Mg2SnSiO6 (space group C2/m, #12); LDA; calculated VBM–CBM gap 2.9 eV
S (space group C2221), +0.75% biaxial strain in the (001) plane; HSE06+D3; longest S bond length in the first coordination shell 2.005 Å; ε_⊥ (normal to the (001) plane) -0.256 %
CsRbNa2BrCl3 (space group Cm); PBEsol+U; calculated direct band gap 4.030 eV
CaGe2O5 (space group P-1, #2), (100) biaxial strain, ε_∥ = +2%, ε_⊥ = 0; HISS; calculated VBM–CBM gap 5.5 eV
AlB3Sb2As2 (space group Cm, #8); PET-OMat-S (machine-learned potential); formation enthalpy 0.3 eV per atom
RuSi2 (space group I4/mcm, #140); PET-OMat-S (machine-learned potential); average volume per atom 14 Å^3/atom
In3GaSe2S2 (space group R3m); PBEsol+D3; m_e* 0.09 m_e
Mn9Co2Pt (space group P-3m1, #164); PBEsol; formation enthalpy 0.0 eV per atom
Al2BiSbTe4 (space group P2/m); HSEsol; calculated VBM–CBM gap 0.0 eV
WTiRu2C4 (space group Pmm2, #25); r²SCAN; DOS within ~0.2 eV of E_F 0.260 states/eV per atom
Ta3W6NbMo2 (space group Immm, #71); PBEsol (remark: without LO-TO splitting); highest-frequency Γ mode without LO–TO splitting 260 cm-1
indium(II) sulfide (InS) (space group R-3m, #166); r²SCAN+D4; calculated direct band gap 1.206 eV; vs experiment: InS (orthorhombic, Pnnm): smallest direct gap 2.58 eV (single crystal, 10 K, optical absorption)
MgAgZn2 (space group P4/mmm); r²SCAN; formation enthalpy -0.1 eV per atom
FeTaF6 (space group Fm-3m, #225), uniaxial strain ε = -2% along [001]; CHGNet 0.3.0 (machine-learned potential); strain energy E_s 1.881 meV per atom; tension-positive uniaxial stress -1.972 GPa
LaNi3Cu2 (space group P6/mmm, #191); r²SCAN; a 5.049 Å; c 3.926 Å; mass per unit volume 8.467 g/cm3; mean nearest-neighbor separation 2.524 Å
Nb2Se5 (space group C2/m, #12); PBEsol; frequency of the lowest Γ-point optical mode (negative values denote imaginary frequencies) -30.18 cm-1
Cd2HgZnS4 (space group P-4m2, #115); PET-OMAD-S (machine-learned potential); C44 27.96 GPa; Hill-averaged Poisson ratio 0.359; polycrystalline longitudinal sound velocity 4.035 km/s; polycrystalline shear wave velocity 1.890 km/s; Debye temperature from elastic wave velocities 221.5 K
Cd3WN4 (space group I-42m, #121); r²SCAN; average volume per atom 15 Å^3/atom
Tl3TaTe4 (space group I-43m, #217); r²SCAN; m_h* (harmonic average over directions) 0.596 m_e
Li2SrO2 (space group P-3m1, #164); mBEEF; formation enthalpy -2.4 eV per atom
TiMoS3Se (space group P3m1, #156), uniaxial strain ε = +0.75% along [11-20]; rVV10; DOS within ~0.2 eV of E_F 0.433 states/eV per atom; strain energy E_s 0.507 meV per atom; tension-positive uniaxial stress 1.044 GPa
Mg3CdHg2S6 (space group C2/m, #12); PBEsol+D3(BJ) (remark: doubtful: it includes the strain energy of another functional's geometry); mixing energy relative to MgHgS2 and MgCdS2 in the R-3m structure -1.233 meV per atom
CdHfO3 (space group Cmcm); MACE-MPA-0 (machine-learned potential); frequency of the lowest Γ-point optical mode (negative values denote imaginary frequencies) 49.82 cm-1
MnCo2Al (space group Fm-3m, #225); HSE12s (remark: doubtful); average volume per atom 14 Å^3/atom